D022 NbNi3: theory against experiment

Lattice constant a: calculated: DFT (r2SCAN) 3.606 Å; DFT-PBEsol 3.589 Å; DFT-PBE 3.636 Å | measured: 3.62 Å (D022); 3.624 Å (γ'' (body-centred tetragonal))
Volume: calculated: DFT (LDA) 11.57 Å³/atom; PET-OMAD-S (machine-learned potential) 11.91 Å³/atom; r2SCAN+SOC 12.06 Å³/atom; SevenNet-0 (machine-learned potential) 12.47 Å³/atom; LAK 12.78 Å³/atom; SevenNet-l3i5 (machine-learned potential) 12.42 Å³/atom; hybrid DFT (HSE06) 11.94 Å³/atom; DFT-PBE 12.39 Å³/atom; CHGNet 0.3.0 (machine-learned potential) 12.44 Å³/atom; MS0 11.89 Å³/atom; DFT-PBEsol 11.89 Å³/atom; MS-PBEl 12.01 Å³/atom; DFT (r2SCAN) 12.05 Å³/atom; vdW-DF-cx 11.92 Å³/atom | measured: 12.14 Å³/atom (diffraction)
Lattice constant c: calculated: DFT-PBEsol 7.385 Å; DFT (r2SCAN) 7.417 Å; DFT-PBE 7.49 Å | measured: 7.406 Å (γ'' (body-centred tetragonal))